Calculated properties

compound & space group & case & functional & remark & volume [Å³/atom] & lab value \\
\hline
Mo2SSe2Te & Pm & +1% biaxial strain in the (001) plane & rVV10 & - & 22.3 & - \\
CsLiSeO4 & F-43m, #216 & - & r²SCAN+D4 & - & 19.0 & - \\
Ca2Mg3Zn & R-3m, #166 & - & r²SCAN+D4 & - & 25.7 & - \\
InMg5 & P4/mmm, #123 & - & HSE06 & - & 23.1 & - \\
TaPd2 & Cmcm & - & HISS & doubtful & 15.6 & TaPd2 (Immm): volume 15.36 Å³/atom (diffraction) \\
alpha-WO3 & P4/nmm, #129 & (100) biaxial strain, ε = -2.4% & r2SCAN & - & 13.5 & unstrained WO3 (P4/nmm): volume 13.83 Å³/atom (diffraction) \\
SnNiSb & F-43m & - & PBEsol & - & 20.5 & - \\
TaPd2Ni & P4/mmm, #123 & (001) biaxial strain, ε = -3.6% & EAM (force field) & doubtful: it relaxed to a cell whose proportions differ from the given one's by over 8% & 14.2 & - \\
YAu4Ag2 & I4/mmm, #139 & - & PBEsol & - & 18.7 & - \\
Sn2Si2CGe3 & Amm2, #38 & P = 6 GPa & r2SCAN & - & 20.1 & - \\
ScGaWO6 & P-31c, #163 & - & HSE06 & - & 10.8 & - \\
Al2CrN3 & C2/m, #12 & - & r2SCAN & - & 8.5 & - \\
CdInAsTe & R3m, #160 & - & PET-OMat-S (machine-learned potential) & - & 32.9 & - \\
YFe2Ga2C & P4/mmm, #123 & - & vdW-DF-cx & - & 13.4 & - \\
InAlS3 & R3c & -4.5% uniaxial strain along [0001] & PBEsol & - & 18.8 & - \\
BaPdO3 & P63mc, #186 & +1.2% [11-20] uniaxial strain & BLYP & - & 16.6 & - \\